Compound	Symmetry	Case	lab value	Functional	Remark	Result
SrPd2SnSi	P4/nmm	-	-	PBEsol with spin–orbit coupling	-	unscreened plasma energy ħω_pl 4.7 eV; root-mean-square Fermi velocity 0.60 ×10⁶ m/s; density of states at the Fermi level for both spins 0.47 per eV per atom; dimensionless electron–phonon coupling (EPC) strength λ 0.59; electron–phonon transport coupling constant λtr 0.64; phonon energy at which the cumulative transport electron-phonon coupling reaches half its total 8.6 meV
antiperovskite K3OI	-	absolute temperature 300 K	-	r2SCAN+rVV10	-	median free path ℓ of the phonons that carry heat 3.2 nm; median phonon group velocity (heat-carrying modes) 1.8 km/s; median τph (heat carriers) 2.5 ps
LaGaOS2	Pca21	-	-	DFT-r2SCAN	-	vibrational Helmholtz free energy at 50 K 43 meV atom⁻¹; vibrational Helmholtz free energy at 100 K 40 meV atom⁻¹; vibrational Helmholtz free energy at 200 K 26 meV atom⁻¹; vibrational Helmholtz free energy at 298 K 1 meV atom⁻¹; vibrational Helmholtz free energy at 600 K -114 meV atom⁻¹; vibrational Helmholtz free energy at 1000 K -324 meV atom⁻¹
In1 Se1	C2/m	absolute temperature 300 K	In1 Se1 (R3m): thermal conductivity 8.5 W/(m K) (in the basal plane, 295 K, beam-offset time-domain thermoreflectance); In1 Se1 (γ, R3m): thermal conductivity 0.76 W/(m K) (along c)	r2SCAN+rVV10	-	phonon thermal conductivity along the a axis 4.7 W/(m K); lattice thermal conductivity along the b axis 4.9 W/(m K); c-axis lattice thermal conductivity 2.1 W/(m K)
La1 Mo1 N3	C2/c	holes in the valence band	-	HSE06 with spin–orbit coupling	-	thermoelectric power at 300 K and a carrier density of 1e+18 cm⁻³ 708 μV/K; thermoelectric power at 300 K and a carrier density of 1e+19 cm⁻³ 510 μV/K; thermoelectric power at 300 K and a carrier density of 1e+20 cm⁻³ 313 μV/K; thermoelectric power at 300 K and a carrier density of 1e+21 cm⁻³ 128 μV/K
Mg8ZnN6	P63/mcm	holes	-	r2SCAN with spin–orbit coupling	-	thermoelectric power at 600 K and a carrier density of 1e+18 cm⁻³ 754 μV/K; thermoelectric power at 600 K and a carrier density of 1e+19 cm⁻³ 555 μV/K; thermoelectric power at 600 K and a carrier density of 1e+20 cm⁻³ 357 μV/K; thermoelectric power at 600 K and a carrier density of 1e+21 cm⁻³ 160 μV/K
anti-Ruddlesden-Popper Ba4Sb2O	-	-	-	HSE06 with spin–orbit coupling	-	intrinsic Seebeck coefficient along the a axis at 600 K -86 μV/K; intrinsic Seebeck coefficient along the a axis at 900 K -110 μV/K; intrinsic c-axis thermopower at 600 K -719 μV/K; intrinsic c-axis thermopower at 900 K -512 μV/K
Hf2Ni2InSb	I-42d	-	-	DFT-r2SCAN	signs depend on the cell's orientation	piezoelectric coefficient e14 0.07 C m⁻²; piezoelectric coefficient e36 0.06 C m⁻²
Ge2 Pd2 Yb1	I4/mmm	-	-	DFT-r2SCAN	-	formation enthalpy -0.8 eV/atom
Mn2 Ni1 O8	P-3	-	-	r2SCAN+U+rVV10	-	square root of the per-axis mean-square displacement (MSD) of Ni at 0 K 0.043 Å; square root of the per-axis mean-square displacement (MSD) of Mn at 0 K 0.041 Å; square root of the per-axis mean-square displacement (MSD) of O at 0 K 0.066 Å
K2 S2	P-62m	absolute temperature 300 K	-	r2SCAN+rVV10	-	lattice contribution to the thermal conductivity 1.8 W/(m K); lattice thermal conductivity without isotope scattering 1.8 W/(m K); lattice thermal conductivity of a polycrystal with 100 nm grains 1.5 W/(m K); lattice thermal diffusivity 1.4 mm²/s; CV/V 1.31 MJ/(m³ K); specific-heat-weighted anharmonic phonon linewidth in percent of frequency 3.6
InAl2N3	Cmc21	-	-	DFT-r2SCAN	-	square root of the per-axis mean-square displacement (MSD) of In at 298 K 0.063 Å; square root of the per-axis mean-square displacement (MSD) of Al at 298 K 0.058 Å; square root of the per-axis mean-square displacement (MSD) of N at 298 K 0.063 Å
Ca1 O6 Sn1 Te1	P-31c	holes in the valence band	-	r2SCAN with spin–orbit coupling	-	thermoelectric power at 300 K and a carrier density of 1e+18 cm⁻³ 733 μV/K; thermoelectric power at 300 K and a carrier density of 1e+19 cm⁻³ 535 μV/K; thermoelectric power at 300 K and a carrier density of 1e+20 cm⁻³ 338 μV/K; thermoelectric power at 300 K and a carrier density of 1e+21 cm⁻³ 154 μV/K
SmBS3	Pna21	-	-	DFT-r2SCAN	signs depend on the cell's orientation	lattice contribution to the linear electro-optic coefficient r42 -2.16 pm/V; lattice contribution to the linear electro-optic coefficient r23 -1.28 pm/V; lattice contribution to the linear electro-optic coefficient r33 0.58 pm/V; lattice contribution to the linear electro-optic coefficient r51 -0.54 pm/V; lattice contribution to the linear electro-optic coefficient r13 -0.44 pm/V
CuAu-ordered Ga0.5Al0.5As	P-4m2	holes in the valence band	-	HSE06 with spin–orbit coupling	-	peak relaxation-time-normalized power factor at 300 K 8.6 ×10¹⁰ W/(m K² s); peak relaxation-time-normalized power factor at 600 K 32 ×10¹⁰ W/(m K² s); peak relaxation-time-normalized power factor at 900 K 64 ×10¹⁰ W/(m K² s)
Cd1 Cu2 Ge1 S2 Te2	C2	holes in the valence band	-	HSE06 with spin–orbit coupling	-	peak relaxation-time-normalized power factor at 300 K 11 ×10¹⁰ W/(m K² s); peak relaxation-time-normalized power factor at 600 K 34 ×10¹⁰ W/(m K² s); peak relaxation-time-normalized power factor at 900 K 57 ×10¹⁰ W/(m K² s)